DFT results

With HSE06, we obtain for Sn₃GeO₈ (space group C222, no. 21) a computed widest gap in the density of states around EF of 3.260 eV and a computed E_LUMO − E_HOMO of 3.260 eV. With mBEEF, we obtain for a neutral Si vacancy in Y3CoAl3Si2 (space group P31m) (27-atom cell, from the pure elements) (remark: doubtful: it includes the strain energy of another functional's geometry) a defect formation energy of 2.28 eV. With r2SCAN, we obtain for a neutral S-site vacancy (V_{S}) in La₃Te₂S (space group P3̄m1, no. 164) (24-atom host supercell) a mean radial displacement of the defect's first coordination shell (positive outward) of 0.071 angstrom and a max. displacement of host atoms of 0.073 angstrom. With HISS, we obtain for the (100) facet of PdSc₃Ge₃ (space group C2/m, no. 12) (9.5 Å thick layer) (remark: doubtful: it includes the strain energy of another functional's geometry) a surface energy σ of 1.57 J m-2. Calculations on a substitutional Mo impurity at the Co site (Mo_{Co}) in CoMnGe (space group P6₃/mmc, no. 194) (1 of 12 replaced) with PBEsol yield a D(E) averaged from about 0.4 eV below to about 0.4 eV above EF of 0.811 states/eV per atom, an electron spin polarization in an energy window around EF of -5.54 %, a net spin magnetisation per cell of 34.04 Bohr magnetons and a largest atomic spin magnetic moment of 2.568 Bohr magnetons. In experiments on NiMnLa2O6 (P21/c), the saturation moment per atom is 0.45 μB (cation-ordered double perovskite, powder, 5 K, magnetometry). Calculations on double perovskite NiMnLa₂O₆ (space group P2₁/c, no. 14) with BEEF-vdW yield a net magnetization of 0.50 μB per atom. Calculations on a neutral Pd-site vacancy (V_{Pd}) (site 2 of 5) in BiZn₃Pd₁₂ (space group P4/mmm, no. 123) (32-atom supercell, referenced to the pure elements) with PET-OMat-S (machine-learned potential) yield a defect formation energy of 0.67 eV. With r2SCAN+D3(BJ)-ATM, we obtain for a substitutional Si impurity at the Sn site (Si_{Sn}) (7-fold site) in Sn₇Ru₃ (space group Im3̄m, no. 229) (1 of 28 replaced) a substitution energy of 0.12 eV. With HSE06, we obtain for a substitutional Ga impurity at the Cd site (Ga_{Cd}) in wurtz-stannite CdAg₂SiS₄ (1 of 4 replaced) (remark: doubtful: it includes the strain energy of another functional's geometry) a substitution energy of 1.31 eV. Calculations on Al₂Ag₄Mg (space group R3̄m, no. 166) with EAM (force field) (remark: doubtful: it relaxed to a cell whose proportions differ from the given one's by over 8%) yield a V/N of 18.3 Å³ per atom. Calculations on the (110) facet of NbCaO₄ (space group P1̄, no. 2) (3.7 Å thick layer) with PBEsol yield an ionisation energy of 5.96 eV. With HSE06, we obtain for Ge substituting for In (6-fold site) in In2BiSe4 (space group Imma) (1 in 8) a substitution energy of 0.59 eV. Calculations on the (010) facet of hafnium germanate (space group Cmmm, no. 65) (13.3 Å thick layer) with HSE06@PBE yield a computed minimum direct band gap of 3.223 eV. Calculations on a substitutional Au impurity at the Pt site (Au_{Pt}) in Pd₂PtBa₄ (space group I4̄2d, no. 122) (1 of 4 replaced) with BEEF-vdW (remark: doubtful: it includes the strain energy of another functional's geometry) yield a substitution energy of 0.21 eV. Calculations on Mg₆YLa (space group P4/mmm, no. 123) with HSE06 yield a bulk modulus K of 40 GPa. With LDA, we obtain for ZnCdMgSeS₂ (space group C2, no. 5) a formation energy of -0.94 eV per atom. Calculations on the (010) surface of HgGa2Se2 (space group C2/m) (3.7 Å film) with r2SCAN yield a CBM depth below vacuum of 3.75 eV. Calculations on a neutral Cu vacancy in Mg3AgCu2 (space group P4/mmm) (24-atom cell, from the pure elements) with PBEsol yield a defect formation energy of 0.50 eV. Calculations on SnPbCd2Br4I4 (space group P-1) with LDA yield a computed bandgap of 1.85 eV. With SCAN+rVV10, we obtain for the (0001) facet of Mo₆V (space group R3̄m, no. 166) (18.8 Å thick layer) a work function Φ of 4.11 eV. With HSE06, we obtain for La2Pt6Zn (space group P-3m1) (remark: doubtful: it includes the strain energy of another functional's geometry) a formation energy of -1.04 eV per atom. Calculations on NaCu2CaYS4 (space group P-42m) with PBEsol yield a V/N of 22.9 Å³ per atom. With BEEF-vdW, we obtain for the (100) facet of In₅Pt (space group P2₁/m, no. 11) (8.3 Å thick layer) a work function Φ of 4.19 eV. With HSE06, we obtain for a (001)-oriented film of CuNiTe (thickness ≈ 12 Å, indices referred to the ordered cell, Ag substituted for the outermost Cu) a work function Φ of 4.34 eV. Calculations on the (001) surface of tetragonal CsO2 (space group I4/mmm) (7.1 Å film) with rev-vdW-DF2 yield a D(E) averaged from about 0.2 eV below to about 0.2 eV above EF of 2.381 states/eV per atom. Calculations on PtPu₂ (space group Pnma, no. 62) with r2SCAN (remark: doubtful: it includes the strain energy of another functional's geometry) yield a formation energy of -0.75 eV per atom. Calculations on a (101̄0)-oriented film of Au₃Rh₂Y₃ (ca. 12 Å thick, in the ordered crystal's own setting) with HISS yield a work function Φ of 3.35 eV. Calculations on Ge3Si4C3 (space group Cm) with r2SCAN yield a density of 4.258 g/cm³, a nearest-neighbor distance averaged over all atoms of 2.014 angstrom, a unit-cell edge length a of 18.37 angstrom, a lattice parameter b of 3.350 angstrom, a lattice constant c of 4.805 angstrom and a lattice parameter β (conventional cell) of 105.0 degrees. With r2SCAN, we obtain for a substitutional Au impurity at the Ag site (Au_{Ag}) in AgCo₃ (space group P6̄m2, no. 187) (1 of 9 replaced) an electron spin polarization in an energy window around EF of -67.54 %. Calculations on TaAgSe₃ (space group Cmcm, no. 63) with PET-OMAD-S (machine-learned potential) yield a ΘD (elastic) of 204.3 K. With r2SCAN, we obtain for Co₃IrSi₂ (space group Pmc2₁, no. 26) a D(E) averaged from about 0.4 eV below to about 0.4 eV above EF of 0.579 states/eV per atom, an electron spin polarization in an energy window around EF of -28.81 % and a largest atomic spin magnetic moment of 1.279 Bohr magnetons. Calculations on a substitutional B impurity at the N site (B_{N}) in manganese mononitride (space group I4/mmm, no. 139) (1 of 16 replaced) with r2SCAN yield a D(E) averaged from about 0.4 eV below to about 0.4 eV above EF of 0.310 states/eV per atom, an electron spin polarization in an energy window around EF of -4.80 %, a net spin magnetisation per cell of 1.061 Bohr magnetons and a largest atomic spin magnetic moment of 3.525 Bohr magnetons.